Computed values

1. V<sub>4</sub>CrMn (P4/mmm), biaxially strained by +2.4% in the (100) plane: TASK DOS within ~0.2 eV of E<sub>F</sub> 0.785 states/eV per atom
2. MgIn2 (I4/mmm), +3% uniaxial strain along [110]: vdW-DF-cx DOS within ~0.2 eV of E<sub>F</sub> 0.439 states/eV per atom, Fermi-surface average of v<sub>F</sub> 11.20 10⁵ m/s, strain-induced change in total energy 1.580 meV atom⁻¹, uniaxial stress (+ tensile, − compressive) 0.728 GPa
3. AgTlO<sub>2</sub> (R-3m), biaxially strained by +2.4% in the (11-20) plane: DFT (PBEsol) average volume per atom 16 A^3/atom
4. Mg3NbAu4 (P4/mmm), +1% biaxial strain in the (001) plane: DFT (r2SCAN) calculated E<sub>gap</sub> 0.0 eV
5. ZrTaNi<sub>2</sub>Ge<sub>4</sub> (P4mm), sheared by +1.2% between the [001] and [100] axes: DFT-LDA DOS within ~0.2 eV of E<sub>F</sub> 0.764 states/eV per atom
6. GePbC (I-4m2): HLE17 DOS within ~0.2 eV of E<sub>F</sub> 0.557 states/eV per atom
7. HfZrNb<sub>2</sub>N<sub>4</sub> (P3m1): mBEEF (remark: doubtful: it includes the strain energy of another functional's geometry) formation energy from the elements -1.1 eV atom⁻¹
8. Y<sub>5</sub>O<sub>7</sub> (C2/m), under uniaxial strain of +1.5% in the [010] direction: HISS DOS within ~0.4 eV of E<sub>F</sub> 0.105 states/eV per atom, strain-induced change in total energy 2.484 meV atom⁻¹, uniaxial stress (+ tensile, − compressive) 3.958 GPa
9. BaCaIrZn<sub>6</sub> (P3m1): hybrid DFT (HSE06) DOS within ~0.2 eV of E<sub>F</sub> 0.375 states/eV per atom
10. FeRh4AgGa2 (P4/mmm): SCAN+rVV10 DOS within ~0.2 eV of E<sub>F</sub> 0.418 states/eV per atom, spin polarization around the Fermi energy -24.50 %, largest local spin magnetic moment μ<sub>spin</sub> 3.381 μ_B
11. Au8In3Sn (R3m): hybrid DFT (HSE06) average volume per atom 20 A^3/atom
12. 15R-SiC (R3m), sheared by +0.75% between the [11-20] and [1-100] axes: r2SCAN+D4 (remark: doubtful) m<sub>e</sub>* 0.35 m₀; vs experimental value: unstrained SiC (15R, R3m): electron mass = 1 m_e
13. Zr<sub>3</sub>CN<sub>2</sub> (P6<sub>3</sub>/mmc): WC (remark: doubtful: it includes the strain energy of another functional's geometry) relative energy E<sub>rel</sub> (reference: P-6m2 ordering) -4.383 meV atom⁻¹
14. Rb2InBiBr6 (R3): SCAN hole effective mass (harmonic mean over directions) 0.218 m₀
15. RbBiV<sub>2</sub>O<sub>6</sub> (I-42m): DFT (r2SCAN) DOS within ~0.2 eV of E<sub>F</sub> 0.317 states/eV per atom, spin polarization around the Fermi energy 99.99 %, largest local spin magnetic moment μ<sub>spin</sub> 1.080 μ_B
16. CsVCl6 (R-3m): DFT (PBEsol) (remark: doubtful) hole effective mass (harmonic mean over directions) 2.027 m₀
17. Na<sub>4</sub>WO<sub>5</sub> (I4): DSH calculated direct band gap 7.421 eV
18. CuBSSe (Cc), under an applied pressure of 16 GPa: DFT (r2SCAN) average volume per atom 14 A^3/atom
19. chalcopyrite ZnSiAs2 (I-42d), -3.6% biaxial strain in the (110) plane, other dimensions held: PET-OMat-S+D3(BJ) (machine-learned potential) strain-induced change in total energy 33.78 meV atom⁻¹, average in-plane stress (tensile positive) -7.539 GPa
20. PdCuSn<sub>4</sub> (P4/mmm): DFT (r2SCAN) DOS within ~0.2 eV of E<sub>F</sub> 0.317 states/eV per atom
21. Sr<sub>2</sub>LiAgIn<sub>4</sub>Sn<sub>2</sub> (Amm2): hybrid DFT (HSE06) calculated E<sub>gap</sub> 0.0 eV
22. ScTiHf<sub>2</sub>Pd<sub>12</sub> (I4/mmm), under uniaxial strain of -1.5% in the [100] direction: WC DOS within ~0.4 eV of E<sub>F</sub> 0.162 states/eV per atom
23. V<sub>2</sub>CSb (P6<sub>3</sub>/mmc), biaxially strained by +4.5% in the (0001) plane: PBEsol+DMFT largest persistent d-electron local moment in the paramagnet 0.275 μ_B, instantaneous d-shell moment (maximum over sites) 1.849 μ_B, quasiparticle mass renormalization 1.274
24. Co<sub>4</sub>Ru<sub>5</sub> (I4/mmm): DFT (r2SCAN) average volume per atom 12 A^3/atom
25. ScAg<sub>3</sub>As<sub>2</sub>O<sub>8</sub> (C2/m), biaxially strained by +1.6% in the (100) plane: hybrid DFT (HSE06) m<sub>e</sub>* 0.39 m₀
26. V10NbW (C2/m), C2/m order: DFT (r2SCAN) DOS within ~0.4 eV of E<sub>F</sub> 1.451 states/eV per atom
27. Co<sub>2</sub>PtPd (P4/mmm), under uniaxial strain of +0.5% in the [001] direction: PBEsol+DMFT largest persistent d-electron local moment in the paramagnet 1.797 μ_B, instantaneous d-shell moment (maximum over sites) 1.941 μ_B
28. Cu<sub>2</sub>ZnSiS<sub>4</sub> (Pc): hybrid DFT (HSE06) a 6.144 Å, b 6.409 Å, c 9.649 Å, density 3.950 g/cm^3, average distance from each atom to its closest neighbor 2.205 Å, conventional unit cell angle β 129.5 degrees; vs experimental value: a = 6.134 Å (synchrotron powder X-ray diffraction, on the paper's own axes); Cu2ZnSiS4 (orthorhombic, Pmn21): density = 3.964 g/cm³ (calculated from X-ray cell)
29. La3AuN3 (P4/mmm, No. 123): SOGGA DOS within ~0.2 eV of E<sub>F</sub> 0.262 states/eV per atom
30. C<sub>6</sub>H<sub>2</sub>Cl<sub>2</sub>O<sub>4</sub> (P2<sub>1</sub>/c), under an applied pressure of 3 GPa: DFT-LDA calculated E<sub>gap</sub> 0.7 eV
31. Ca<sub>2</sub>NCl (R-3m): vdW-DF2 average volume per atom 20 A^3/atom
32. Ti<sub>2</sub>Nb<sub>2</sub>CN (P3m1): PET-OMAD-S (machine-learned potential) C<sub>44</sub> 24.28 GPa, Poisson's ratio from the Hill-averaged bulk and shear moduli 0.382, v<sub>L</sub> (polycrystal) 5.893 km s⁻¹, aggregate shear-wave velocity V<sub>S</sub> 2.576 km s⁻¹, Debye temperature Θ<sub>D</sub> from the average sound velocity 367.6 K